Computed values

We ran PBE+U on MnSiO4 (space group P213) and found that its total magnetic moment per atom is 0.50 Bohr magnetons per atom. We ran PBEsol on Fe1 Mn1 Pt1 (space group I4mm, no. 107) and found that its total magnetic moment per atom is 0.00 Bohr magnetons per atom. When KLiMnF4 (space group P63) is calculated with r2SCAN, the total magnetic moment per atom is 0.71 Bohr magnetons per atom. When ilmenite-type MnNiO$_{3}$ (space group R$\bar{3}$, no. 148) (under uniaxial strain of +4.5% in the [1$\bar{1}$00] direction, other dimensions fixed) is calculated with PBE (remark: not the ground state), the total magnetic moment per atom is 1.00 Bohr magnetons per atom. Measurements on unstrained MnNiO3 (R-3) find a saturation moment per atom of 0.152 μB (0 K). We ran PBEsol on Cl3 Cr1 K1 (space group Pm$\bar{3}$m, no. 221) and found that its total magnetic moment per atom is 0.80 Bohr magnetons per atom. We ran AM05 on Co3 Mn5 N2 (space group Pmm2, no. 25) (under +2.4% shear between [010] and [100]) (remark: doubtful) and found that its total magnetic moment per atom is 0.75 Bohr magnetons per atom. When As1 Co2 Cu2 Sb1 (space group P4mm, no. 99) is calculated with PBE, the total magnetic moment per atom is 0.08 Bohr magnetons per atom. We ran PBEsol on Mn1 Zn1 (space group Pm$\bar{3}$m, no. 221) and found that its total magnetic moment per atom is 1.38 Bohr magnetons per atom. We ran PBEsol on Hf1 Mo1 O8 Ti2 (space group Pmmm, no. 47) and found that its total magnetic moment per atom is 0.16 Bohr magnetons per atom. When Ge2 Ni2 Pd3 Si1 V1 (space group Pm, no. 6) (under biaxial strain of +2.4% in the (001) plane, other dimensions fixed) is calculated with PBEsol, the total magnetic moment per atom is 0.17 Bohr magnetons per atom. We ran WC on Co1 Fe2 Ni1 (space group P4/mmm, no. 123) (biaxially strained by +2% in the (001) plane) and found that its total magnetic moment per atom is 1.93 Bohr magnetons per atom. We ran PBEsol on Au3 Fe3 O8 (space group R32, no. 155) (biaxially strained by -1% in the (0001) plane) and found that its total magnetic moment per atom is 0.59 Bohr magnetons per atom. We ran PBE on O4 Ru1 Ti1 (space group Cmmm, no. 65) (biaxially strained by -1.5% in the (100) plane) and found that its total magnetic moment per atom is 0.21 Bohr magnetons per atom. When Co4 O7 Zn1 (space group C2/c, no. 15) is calculated with r2SCAN, the total magnetic moment per atom is 0.00 Bohr magnetons per atom. When a nanosheet of Br4 Co1 Ni1 is calculated with PBEsol, the total magnetic moment per atom is 0.82 Bohr magnetons per atom. We ran PBE on Co1 Fe1 (space group Amm2, no. 38) (under uniaxial strain of -1.5% in the [001] direction, other dimensions fixed) and found that its total magnetic moment per atom is 2.17 Bohr magnetons per atom. In experiments on unstrained Co1 Fe1 (Pm-3m), the saturation moment per atom is 2.5 μB (0 K). We ran BLYP on α-VSO$_{5}$ (ferromagnetic) and found that its total magnetic moment per atom is 0.14 Bohr magnetons per atom. When Nb3 Se8 V1 (space group P3m1, no. 156) is calculated with PBE+D3(BJ), the total magnetic moment per atom is 0.09 Bohr magnetons per atom. We ran LDA on MnCu2In (space group Fm-3m) and found that its total magnetic moment per atom is 0.92 Bohr magnetons per atom. Experiment gives it a saturation moment per atom of 0.988 μB (L21, spontaneous magnetisation at 4.2 or 5 K). We ran PW91 on beta-MnO$_{2}$ (space group P4$_{2}$/mnm, no. 136) (biaxially strained by +2.4% in the (001) plane) and found that its total magnetic moment per atom is 0.00 Bohr magnetons per atom. When Co4 Mg1 O8 (space group R3m, no. 160) is calculated with PBEsol, the total magnetic moment per atom is 0.46 Bohr magnetons per atom. When Ba1 Mn1 S3 (space group P6$_{3}$/mmc, no. 194) (ferromagnetic) is calculated with PBEsol+SOC, the total magnetic moment per atom is 0.59 Bohr magnetons per atom. When Co1 K1 O2 (space group I$\bar{4}$, no. 82) (biaxially strained by -0.75% in the (001) plane) is calculated with PBE, the total magnetic moment per atom is 0.00 Bohr magnetons per atom. We ran PBEsol on cubic Mn3Ga (space group Fm-3m) (+4.5% uniaxial strain along [110], other dimensions held) and found that its total magnetic moment per atom is 0.01 Bohr magnetons per atom. Experiment gives Mn3Ga (cubic D0_3, Fm-3m) a saturation moment per atom of 0.133 μB (film, 300 K, on V-buffered MgO, possible atomic disorder). When Cr1 K1 O8 W2 (space group C2/m, no. 12) is calculated with PBE+U, the total magnetic moment per atom is 0.25 Bohr magnetons per atom. When Cr1 Hf1 N2 (space group P$\bar{3}$m1, no. 164) is calculated with r2SCAN, the total magnetic moment per atom is 0.62 Bohr magnetons per atom. We ran r2SCAN+rVV10 on Br2 H4 Mn1 O2 (space group C2/m, no. 12) (remark: not the ground state) and found that its total magnetic moment per atom is 0.56 Bohr magnetons per atom. We ran PBE on Fe4 P2 Si5 Zr4 (space group I4/mmm, no. 139) and found that its total magnetic moment per atom is 0.00 Bohr magnetons per atom. We ran r2SCAN on Eu1 Ga1 O3 (space group C2/m, no. 12) (+1.6% [100] uniaxial strain) and found that its total magnetic moment per atom is 1.20 Bohr magnetons per atom. We ran PBEsol on ilmenite TiNiO$_{3}$ and found that its total magnetic moment per atom is 0.40 Bohr magnetons per atom. As measured, TiNiO3 (R-3) has a saturation moment per atom of 0.446 μB (in a saturating field, 1.5 K, pulsed-field magnetisation). We ran r2SCAN on Al2 Pt1 Ti1 (space group Fm$\bar{3}$m, no. 225) and found that its total magnetic moment per atom is 0.56 Bohr magnetons per atom. When Al1 C4 Cr1 Ti6 (space group P$\bar{6}$m2, no. 187) (under biaxial strain of +1% in the (0001) plane, other dimensions fixed) is calculated with PBE, the total magnetic moment per atom is 0.19 Bohr magnetons per atom.